DFT results

B2 ZnMn
functional: LDA
electronic density of states near the Fermi level (within about 0.4 eV): 0.768 states/eV per atom
highest spin moment of any atom: 2.772 Bohr magnetons
expt.: Mn0.50Zn0.50 (alloy, β1, CsCl type, Pm-3m): ordered moment 3.4 μB (for Mn, canted, total Mn moment, neutron diffraction)

SnVTi<sub>2</sub>Se<sub>8</sub> (P-3m1, No. 164), -2.4% isotropic strain within the (0001) plane
functional: LDA
electronic density of states near the Fermi level (within about 0.4 eV): 0.447 states/eV per atom
spin polarization P close to the Fermi level: 13.13 %
highest spin moment of any atom: 0.773 Bohr magnetons

MnCuSb (I-4m2, No. 119), uniaxial strain ∥ [100]: -1.5%
functional: PBE
electronic density of states near the Fermi level (within about 0.4 eV): 0.320 states/eV per atom
highest spin moment of any atom: 4.306 Bohr magnetons
expt.: unstrained MnCuSb (cubic half-Heusler, F-43m): ordered moment 3.95 μB (for Mn)

WMo<sub>2</sub>NbS<sub>8</sub> (Imm2, No. 44)
functional: GFN1-xTB (tight binding)
electronic density of states near the Fermi level (within about 0.4 eV): 0.288 states/eV per atom

Pd<sub>4</sub>GeSi (P-6, No. 174), -0.75% isotropic strain within the (0001) plane
functional: r²SCAN
electronic density of states near the Fermi level (within about 0.4 eV): 0.209 states/eV per atom
energy relative to the unstrained structure: 0.815 meV/atom
half-trace of the in-plane stress tensor (compression negative): -1.113 GPa

TiZrHfN<sub>3</sub> (C2, No. 5)
functional: PBEsol
electronic density of states near the Fermi level (within about 0.4 eV): 0.377 states/eV per atom

AlRu<sub>2</sub>Mn (I4/mmm, No. 139)
functional: r2SCAN+rVV10
electronic density of states near the Fermi level (within about 0.4 eV): 0.433 states/eV per atom
highest spin moment of any atom: 2.866 Bohr magnetons

NiPt<sub>5</sub>Co<sub>2</sub>Si<sub>8</sub> (Cm, No. 8), uniaxial strain ∥ [100]: -1%
functional: PBEsol
electronic density of states near the Fermi level (within about 0.4 eV): 0.248 states/eV per atom
energy relative to the unstrained structure: 0.886 meV/atom
uniaxial stress (+ tensile, − compressive): -2.061 GPa

SnGe<sub>7</sub>C<sub>4</sub> (Cm, No. 8)
functional: r²SCAN
electronic density of states near the Fermi level (within about 0.4 eV): 0.114 states/eV per atom

ZrTi<sub>3</sub>Se<sub>6</sub>Te<sub>2</sub> (Pm, No. 6)
functional: PBE+D3(BJ)
electronic density of states near the Fermi level (within about 0.4 eV): 0.355 states/eV per atom

Mn<sub>5</sub>Si<sub>3</sub> (P6<sub>3</sub>/mcm, No. 193), uniaxial strain ∥ [11-20]: +2%
functional: r²SCAN
electronic density of states near the Fermi level (within about 0.4 eV): 0.953 states/eV per atom

La2V2O9 (C2/m), on the lattice of La2Ta2O9
functional: PBEsol
electronic density of states near the Fermi level (within about 0.4 eV): 0.161 states/eV per atom